{"formula": "Ti2HfSe6", "sg": "P-31m", "case": "2D slab, 1L", "xc": "HSEsol", "computed minimum direct energy gap [eV]": 0.956}
{"formula": "Ga2BN3 (100)", "sg": "Imm2", "case": "8.8 Å thick", "xc": "LDA", "computed minimum direct energy gap [eV]": 2.015}
{"formula": "strontium arsenide (010)", "sg": "Immm", "case": "11.9 Å thick", "xc": "LDA", "computed minimum direct energy gap [eV]": 0.509}
{"formula": "LaTeO4F (010)", "sg": "C2/m", "case": "7.6 Å thick", "xc": "HISS", "computed minimum direct energy gap [eV]": 6.109}
{"formula": "YbBr2", "sg": "Pnnm", "case": "(001) surface, 10.6 Å film", "xc": "HSE06", "remark": "4f levels left out", "computed minimum direct energy gap [eV]": 5.367}
{"formula": "CuScSe2", "sg": "C2/m", "xc": "HSE06", "computed minimum direct energy gap [eV]": 1.673}
{"formula": "AgLaO (100)", "sg": "P4/nmm", "case": "8.0 Å thick", "xc": "HSE06", "computed minimum direct energy gap [eV]": 0.155}
{"formula": "Ge2Bi2S5", "sg": "P-3m1", "xc": "HSE06", "computed minimum direct energy gap [eV]": 1.024, "harmonic mean of the directional hole effective masses [m₀]": 0.372}
{"formula": "MgBe2P2", "sg": "P-3m1", "case": "(11-20) surface, 10.9 Å film", "xc": "HSEsol", "computed minimum direct energy gap [eV]": 1.741}
{"formula": "IrSbAs", "sg": "P21/c", "xc": "HSEsol", "computed minimum direct energy gap [eV]": 1.311}
{"formula": "Zr2HfS6", "sg": "R-3", "case": "2D slab, 1L", "xc": "vdW-DF3-opt2", "computed minimum direct energy gap [eV]": 1.641}
{"formula": "lithium cyanamide (100)", "sg": "I4/mmm", "case": "7.3 Å thick", "xc": "LAK", "computed minimum direct energy gap [eV]": 3.830}
{"formula": "ordered InP0.4As0.6 (100)", "sg": "C2", "case": "14.2 Å thick", "xc": "HSE06", "computed minimum direct energy gap [eV]": 1.377, "expt.": "InP0.4As0.6 (alloy, F-43m): band gap 0.79 eV (film, 77 K, photoluminescence)"}
{"formula": "Ba2Ag2S2Se", "sg": "C2/m", "case": "(001) surface, 5.9 Å film", "xc": "HSE06", "computed minimum direct energy gap [eV]": 2.497}
{"formula": "MgZn2S3", "sg": "Imm2", "case": "(010) surface, 17.4 Å film", "xc": "HSE06", "computed minimum direct energy gap [eV]": 3.748}
{"formula": "SrH2S2", "sg": "P-3m1", "case": "2D slab, 4-layer stack", "xc": "LDA", "computed minimum direct energy gap [eV]": 3.403}
{"formula": "scandium dioxide (010)", "sg": "C2/m", "case": "5.0 Å thick", "xc": "HSE06", "computed minimum direct energy gap [eV]": 3.729}
{"formula": "CaLiAs", "case": "film, in (001) orientation,, thickness ~8 Å, Ba replacing the outermost Ca atoms", "xc": "HISS", "computed minimum direct energy gap [eV]": 0.868}
{"formula": "BiAsTe3", "sg": "P2_1/m", "xc": "HISS", "computed minimum direct energy gap [eV]": 1.201, "harmonic mean of the directional hole effective masses [m₀]": 0.450}
{"formula": "titanium orthosilicate", "sg": "P-42_1m", "xc": "GW (G0W0 from r2SCAN)", "computed minimum direct energy gap [eV]": 3.567}
{"formula": "Ca2MgAsSb", "sg": "Cmc21", "xc": "HSE12s+SOC", "computed minimum direct energy gap [eV]": 1.664}
{"formula": "ordered Mg0.2Cd0.8S (100)", "sg": "I-4m2", "case": "4.1 Å thick", "xc": "N12-SX", "computed minimum direct energy gap [eV]": 3.304}
{"formula": "digallium pentatelluride", "sg": "C2/m", "case": "2D slab, 2-layer stack", "xc": "HSE06+D3", "computed minimum direct energy gap [eV]": 1.396, "expt.": "Ga2Te5 (I4/m): smallest direct gap 1.36 eV (film, optical absorption corrected for scattering)"}
{"formula": "lithium hexahydridoplatinate(IV)", "sg": "Fm-3m", "case": "(111) face, 7.6 Å thick", "xc": "HISS", "computed minimum direct energy gap [eV]": 5.366}